DFT results

Formula & Space group & System & Theory & Remark & Result & measured \\
\hline
BaGdCo$_3$B$_3$F & P4/nmm, tetragonal & - & DFT-r2SCAN & - & Wulff-shape surface energy Σγ_hkl A$_{hkl}$/ΣA_hkl 1.23 J/m2; Wulff area ratio A$_{hkl}$/A$_{total}$ for the dominant form 53 %; equilibrium crystal shape (ECS) flatness 2.36; particle elongation (Gibbs–Wulff construction) 1; Wulff shape sphericity Ψ 0.80; ΔE$_f$ (5 nm particle) -0.839 eV/atom & - \\
lead zinc nickel oxide Pb$_2$ZnNiO$_6$ & R3, rhombohedral & - & r2SCAN+U & - & G 56 GPa; elastic modulus (E) 150 GPa & - \\
Mg-Ti-Pt-Cu compound Mg$_2$Ti$_3$Pt$_{21}$Cu$_2$ & R-3m, rhombohedral & (0001) surface, slab: large & RPBE & - & adsorption energy of atomic hydrogen at the GGA-RPBE level -0.37 eV; OH adsorption energy using the revised PBE functional of Hammer, Hansen and Nørskov 0.81 eV; E$_{ads}$(H) − E$_{ads}$(OH) (RPBE) -1.18 eV & - \\
nickel chromium oxide Ni$_6$Cr$_2$O$_9$ & P-31m, trigonal & - & DFT-HSE06 & - & maximum atomic magnetic moment μ$_{max}$ 2.52 Bohr magnetons; μ$_{0M}$ 0.00 T; E(lowest non-FM order) − E(FM) -41 meV per magnetic atom & - \\
GdFeO3-type SRO & - & - & DFT-PBEsol & - & total magnetic moment per atom 0.00 Bohr magnetons per atom & saturation moment per atom = 0.32 μB (GdFeO3-type orthorhombic perovskite, approximate) \\
RuOsP & Pnma & - & DFT-r2SCAN & - & bulk modulus B$_0$ 259 GPa & - \\
In14CrGe6S28 & P-1 & (001) surface & DFT-r2SCAN & - & surface formation energy 0.22 J/m2 & - \\
Ca$_4$Bi$_9$CdSbO$_{30}$(0001) surface & P3, trigonal & - & band alignment in G0W0 (on r2SCAN's bands) & - & G₀W₀ ionisation potential (IP) 9.10 eV; G0W0 electron affinity 6.39 eV & - \\
scandium bismuth selenide Sc$_3$Bi$_2$Se & Fddd, orthorhombic & - & DFT-r2SCAN & - & surface energy of the most stable facet and termination 0.43 J/m2; electron work function for the energetically most favorable surface orientation and termination 3.67 eV & - \\
Cd$_5$SeS$_4$ & I4/m, tetragonal & - & DFT-r2SCAN & - & G 38 GPa; elastic modulus (E) 97 GPa & - \\
copper tantalum oxide Cu$_3$Ta$_7$O$_{19}$ & P6$_3$/m, hexagonal & - & DFT-PBEsol & - & bulk modulus B$_0$ 207 GPa & - \\
Hf-Ru-Os-Al compound Hf$_2$Ru$_5$OsAl$_4$ & P-3m1, trigonal & - & DFT-r2SCAN & the magnetic order is undecided & maximum atomic magnetic moment μ$_{max}$ 0.32 Bohr magnetons; μ$_{0M}$ 0.00 T; Fermi-level spin polarization magnitude 0.00 %; E(lowest non-FM order) − E(FM) -2 meV per magnetic atom & - \\
sodium palladium silicide NaPd$_3$Si$_2$ & P6/mmm, hexagonal & - & DFT-r2SCAN & - & average volume per atom 16.8 Å³ per atom & - \\
Fe-Ni-Pd compound FeNi$_2$Pd$_3$ & Cmmm, orthorhombic & - & DFT-r2SCAN & - & total magnetic moment per atom 1.01 Bohr magnetons per atom & - \\
SnGeO3 & R-3c & - & DFT-r2SCAN & - & average volume per atom 15.4 Å³ per atom & - \\
InGaSeS$_2$ & P-3m1, trigonal & - & r2SCAN+rVV10 & - & calculated energy band gap 1.44 eV & - \\
cubic antiperovskite Ni$_3$ZnN(310) surface & - & treated as non-magnetic & DFT-PBEsol & - & work function φ 4.84 eV & - \\
InIr$_3$Te$_2$S$_3$ & P2$_1$2$_1$2$_1$, orthorhombic & V$_\text{Te}^{0}$, Te-rich conditions & r2SCAN+rVV10 & - & ΔE$_f$ 3.51 eV & - \\
ZnCN$_2$ (zinc cyanamide) & I-4m2, tetragonal & - & DFT-r2SCAN & - & average volume per atom 13.0 Å³ per atom & ZnCN2 (I-42d): volume = 13.16 Å³/atom (293 K, diffraction) \\
HgPt35S36 & Pmmm & - & r2SCANh & - & ΔH$_f$ -0.60 eV/atom & - \\
Si9O17 & P31 & - & DFT-r2SCAN & or more & maximum directional electron effective mass 50 m₀; m$_h$* along the heaviest direction 50 m₀ & - \\
Pr2ZrIr & P4/nmm & element: Ir & DFT-r2SCAN & - & surface energy of the most stable facet and termination 0.74 J/m2; electron work function for the energetically most favorable surface orientation and termination 2.83 eV; plan-view Ir share of the lowest-surface-energy plane 0.00 % & - \\
gallium aluminum oxide GaAl$_3$O$_6$ & Cm, monoclinic & - & DFT-r2SCAN & - & density ρ 4.26 g/cm3; decomposition energy (negative if stable) 19 meV atom⁻¹; cohesive energy of the solid 6.04 eV/atom & - \\
zirconium titanium tin oxide ZrTiSn$_2$O$_6$ & R3, rhombohedral & - & DFT-HSE06 & - & ΔH$_f$ -2.48 eV/atom & - \\